Calculated properties

| Formula | Symmetry | lab value | Functional | Result |
|---|---|---|---|---|
| CsAu2As | P4/nmm, tetragonal | - | HSE06 | calculated minimum direct energy gap 1.27 eV |
| MgAl3GeS5 | P-3m1 | - | HSE06 | calculated minimum direct energy gap 1.11 eV |
| LiReO4 | I-4, tetragonal | - | HSE06 | calculated minimum direct energy gap 5.99 eV |
| Li2YBiI6 | P21/m, monoclinic | - | HSE06 | calculated minimum direct energy gap 1.66 eV |
| Ca2Zn2HfN4 | C2/m | - | HSE06 | calculated minimum direct energy gap 2.49 eV |
| BaPa2O6 | Immm, orthorhombic | - | HSE06 | calculated minimum direct energy gap 4.24 eV; calculated band gap including spin-orbit coupling 4.08 eV |
| Zn2AlCr3Te8 | R-3m, rhombohedral | - | r²SCAN | calculated minimum direct energy gap 0.56 eV |
| Ni9O8(O2) | P-3m1, trigonal | - | r2SCAN+U | calculated minimum direct energy gap 2.93 eV |
| Ba2BiInTe5 | Cmc21, orthorhombic | - | HSE06 | calculated minimum direct energy gap 1.48 eV |
| AgIn3As2S2 | P-4m2 | - | HSE06 | calculated minimum direct energy gap 0.64 eV |
| BaZnOTe | R3m, rhombohedral | - | HSE06 | calculated minimum direct energy gap 2.95 eV; crystal density 5.51 g/cc; energy above the lowest-energy combination of other phases 26 meV/atom |
| CsHgBO3 | P-6, hexagonal | - | r2SCAN+rVV10 | calculated minimum direct energy gap 2.72 eV |
| YAl(HF2)3F3 | R3 | - | r²SCAN | calculated minimum direct energy gap 8.67 eV |
| B6P | R-3m, rhombohedral | - | HSE06 | calculated minimum direct energy gap 3.47 eV |
| Tl4BaSBr4 | I4/mmm, tetragonal | - | HSE06 | calculated minimum direct energy gap 2.82 eV |
| RbMgAs | P4/nmm, tetragonal | - | HSEsol | calculated minimum direct energy gap 1.88 eV; crystal density 3.66 g/cc; energy above the lowest-energy combination of other phases -118 meV/atom |
| CaLa2ZrO6 | Ibca, orthorhombic | - | HSE06 | calculated minimum direct energy gap 4.42 eV |
| TiO2 | I4/mmm, tetragonal | TiO2 (anatase, I41/amd): smallest direct gap = 3.98 eV (experiment quoted from earlier work) | HSE06 | calculated minimum direct energy gap 3.87 eV |
| HgF2 | P-62m | - | PBE | calculated minimum direct energy gap 0.84 eV |
| AlSeCl | Pnma, orthorhombic | - | HSE06 | calculated minimum direct energy gap 4.74 eV |
| Rb6K3Rh2O9 | C2/m, monoclinic | - | r²SCAN | calculated minimum direct energy gap 0.22 eV |
| cubic perovskite BaVO3 | - | - | HSE06 | calculated minimum direct energy gap 0.86 eV |
| Tl3ScF6 | R-3c, rhombohedral | - | HSE06 | calculated minimum direct energy gap 5.33 eV |
| CsKAgSb | Pbcm, orthorhombic | - | HSE06 | calculated minimum direct energy gap 1.84 eV |